Simulation summary

MACE-MPA-0 (machine-learned potential) gives Ta₂WCo₉ (space group R3m) a shear modulus (Hill average) of 114.1 GPa, a Young's modulus (Hill average) of 295.9 GPa, an elastic constant C11 of 414.8 GPa, an elastic constant C12 of 174.2 GPa, an elastic constant C13 of 145.7 GPa and an elastic constant C33 of 422.4 GPa.
In experiments on Ta2O5 (phase not stated), the formation enthalpy is -2020 kJ/mol. LDA gives tantalum(V) oxide (space group Pbam) (remark: doubtful: it includes the strain energy of another functional's geometry) a formation energy of -3.04 eV per atom.
PET-OMat-S (machine-learned potential) predicts that Lu₂Ru₃Fe₃Si₄ (space group P2/m) has a bulk modulus of 160 GPa.
GGA-PBEsol predicts that FeCoNi6 (space group R-3m) has a magnetic moment of 0.98 μB per atom.
GGA-PBE gives InPNi₂O₆ (space group R3) a theoretical band gap of 1.10 eV.
MACE-MPA-0 (machine-learned potential) gives LaPtSi (space group I41md) a volume of 22.6 Å³ per atom.
GGA-PBEsol gives KFe₂BiAs (space group I4mm) (+2.25% equibiaxial strain in (100)) a volume of 21.4 Å³ per atom.
optB88-vdW gives CsCl-type osmium monosilicide (strained +4.5% in shear between [110] and [001]) (remark: doubtful) a density of states within about 0.2 eV of the Fermi level of 0.134 states/eV per atom and an energy relative to the unstrained cell of 6.606 meV/atom.
As measured, CsSO2F (Pnma) has a = 7.91, b = 6.661, c = 7.989 Å (powder, on the paper's own axes). GGA-PBEsol gives α-cesium fluorosulfinate (-2% equibiaxial strain in (001)) a lattice constant a of 8.689 Å, a lattice constant b of 6.192 Å, a lattice constant c of 7.959 Å, a density of 3.349 g/cm³, a mean distance to the nearest neighbour of 1.848 Å and a shortest distance from F to its first shell of neighbours of 1.752 Å.
GGA-PBEsol gives Pb₂ZrRuO₆ (space group P4mm) (at 8 GPa) a volume of 12.6 Å³ per atom.
r²SCAN gives Li₂TaNbO₆ (space group R-3) a hole mass (harmonic mean over directions) of 1.793 m_e.
r²SCAN gives RbMnSn₃O₈ (space group Cm) a largest spin moment on one atom of 3.790 μB.
PBE+D3(BJ) gives NbReS2Se2 (space group R3m) (+2% biaxial strain in the (0001) plane) an energy relative to the unstrained cell of 9.160 meV/atom and a mean in-plane stress, positive in tension of 3.877 GPa.
GGA-PBEsol gives cadmium monoantimonide (space group P4/mmm) a density of states within about 0.2 eV of the Fermi level of 0.466 states/eV per atom.
r²SCAN gives cubic lutetium dihydride ((111) biaxial strain, ε∥ = +1%, ε⊥ = 0) a lowest optical phonon at the zone centre (negative if imaginary) of 985.7 cm⁻¹.
HSE06@PBE predicts that Pb₂AlNbO₆ (space group P4/mmm) (+1% equibiaxial strain in (001)) has a theoretical smallest direct gap of 2.404 eV.